Simulation summary

r2SCAN predicts that a (11-20)-oriented surface of MgZn2O3 (P-3m1) (d_slab = 6.0 Å) has an E_surf of 1.88 J/m^2.

r2SCAN+D3(BJ) predicts that a 2D sheet of OsO2Cl2 (I4/mmm) (2 ML) (remark: doubtful) has a magnetic moment per atom of 0.23 μ_B/atom.

LDA gives the (0001) surface of Pd3Cu (P63/mmc) (6.7 Å film) (remark: doubtful) a workfunction of 5.57 eV.

PBEsol predicts that CuCd2InS4 (I-42m) has a formation enthalpy of -0.57 eV atom⁻¹.

r2SCAN gives a (110) film of NbVMn2 (about 10 Å thick) a theoretical electronic band gap of 0.00 eV.

r2SCAN gives a neutral arsenic-on-indium antisite in La5In2As (I4/mcm) (32-atom supercell) an average nearest-neighbor outward relaxation at the defect site of -0.119 Å and a largest atomic shift in the host crystal of 0.345 Å.

r2SCAN+SOC gives gallium incorporated on the silicon sublattice (9-fold site) in BaRh6Si4 (P-6m2) (site fraction 1/12) (remark: doubtful: it includes the strain energy of another functional's geometry) a ΔE_sub of 1.26 eV.

WC gives a neutral vacancy on the hafnium sublattice (site 2 of 4) in Hf4TaNb3N8 (Pm) (pure-element reservoirs, 32-atom supercell) (remark: doubtful: it includes the strain energy of another functional's geometry) a defect formation enthalpy ΔH_f of 3.99 eV.

HSE06 gives Hf3Ti7Ga3Sb3 (P-62m) a density of states within about 0.4 eV of the Fermi energy of 0.449 states/eV per atom.

r2SCAN predicts that AgZnGaSe3 (Cm) has a length of lattice vector a of 13.56 Å, a unit-cell parameter b of 4.008 Å and a c-axis lattice parameter of 5.928 Å.

r2SCAN+SOC predicts that strontium incorporated on the calcium sublattice in Ca2Pd3Bi (R-3m) (x_Sr = 25%) has a density of states within about 0.4 eV of the Fermi energy of 0.435 states/eV per atom.

HSE03 gives NbPd2 (Immm) a density of states within about 0.2 eV of the Fermi energy of 0.513 states/eV per atom and an average Fermi velocity of 6.464 10⁵ m/s.

PBEsol predicts that a neutral Sn vacancy in Pd2CuSn (P4/mmm) (32-atom cell, from the pure elements) has a defect formation enthalpy ΔH_f of 1.86 eV.

vdW-DF2 gives S substituting for O (site 2 of 2) in SrNi4O8 (R-3m) (1 in 16) (remark: doubtful: the cells may differ in a second way, such as a distortion that only some of them made, so their differences needn't come from the stated change) a density of states within about 0.4 eV of the Fermi energy of 0.590 states/eV per atom, a spin polarisation near the Fermi level of 45.14 %, a net magnetic moment of the simulation cell (spin only) of 3.63 μ_B and a maximum site-projected spin moment of 0.952 μ_B.

PBEsol predicts that a (11-20)-oriented surface of MgCd4S5 (R3m) (d_slab = 8.2 Å) has an E_surf of 0.46 J/m^2.

PET-OMat-S (machine-learned potential) predicts that a (0001)-oriented surface of Co (cobalt) (P6/mmm) (d_slab = 11.2 Å) has an E_surf of 2.69 J/m^2. Measurements on Co (Fm-3m) find a mean surface energy of 1.95 J/m² (solid-vapour, near melting point).

r2SCAN+D4 gives a (10-10)-oriented surface of MgCd3Zn2S6 (P31m) (d_slab = 6.0 Å) an electron affinity χ of 3.58 eV.

HSE12+SOC predicts that niobium incorporated on the hafnium sublattice in Hf2Si (dihafnium silicide) (I4/mcm) (x_Nb = 25%) has a density of states within about 0.4 eV of the Fermi energy of 0.323 states/eV per atom.

r2SCAN+D3(BJ)-ATM gives a (100)-oriented surface of Mg5Zn4 (I4/mmm) (d_slab = 8.7 Å) an E_surf of 0.94 J/m^2.

optB88-vdW predicts that gold incorporated on the zinc sublattice in Y4Ag3Zn (P4/mmm) (site fraction 1/4) has a density of states within about 0.4 eV of the Fermi energy of 0.883 states/eV per atom.

vdW-DF-cx predicts that Mg4Pd3 (R-3) (remark: doubtful) has a density of states within about 0.4 eV of the Fermi energy of 0.389 states/eV per atom.

HSE06 gives Al substituting for B in SrPt2B (P3212) (1 in 9) a ΔE_sub of -0.68 eV.

HSE06 gives tin incorporated on the silicon sublattice (site 2 of 2) in Ge9Si2C (P3m1) (site fraction 1/6) a density of states within about 0.4 eV of the Fermi energy of 0.059 states/eV per atom.

LDA gives a neutral tin-on-copper antisite in a sheet of Cu2SnBr6 (36-atom supercell) (remark: doubtful) a net magnetic moment of the simulation cell (spin only) of 0.000 μ_B and a maximum site-projected spin moment of 0.000 μ_B.

MS0 gives a neutral vacancy on the oxygen sublattice (next to 1 Ir and 1 W) in IrWO5 (Amm2) (pure-element reservoirs, 28-atom supercell) (remark: doubtful: it includes the strain energy of another functional's geometry) a defect formation enthalpy ΔH_f of 3.80 eV.

LDA predicts that calcium incorporated on the scandium sublattice in Sc3IrO6 (R-3) (site fraction 1/12) has a net magnetic moment of the simulation cell (spin only) of 1 μ_B and a maximum site-projected spin moment of 0.309 μ_B.

r2SCAN gives a (100)-oriented surface of WVO4 (Pmn21) (d_slab = 5.6 Å) a valence band maximum below the vacuum level of 4.43 eV.

MGGAC gives arsenic incorporated on the tellurium sublattice (site 2 of 2) in Ge4SeTe3 (Cm) (site fraction 1/9) a theoretical maximum gap around the Fermi energy of 0.291 eV and a theoretical energy separation between the highest filled and lowest empty states of 0.000 eV.

r2SCAN gives Pb4Cd3TeS2Se4 (Cm) a mean atomic volume of 27.4 Å3/atom.

r2SCAN+D3(BJ) gives stibnite (antimony sulfide) a length of lattice vector a of 11.45 Å, a unit-cell parameter b of 3.835 Å and a c-axis lattice parameter of 11.20 Å. When it is measured, a = 11.33, b = 3.83, c = 11.25 Å (diffraction, on the paper's own axes).

PBEsol predicts that Pt4Ni3Al2 (C2/m) has a density of states within about 0.4 eV of the Fermi energy of 1.007 states/eV per atom.

rev-vdW-DF2 predicts that a 2D sheet of TaVMo2O11 (R3m) (1-layer) has a cleaving energy of 0.43 J/m^2.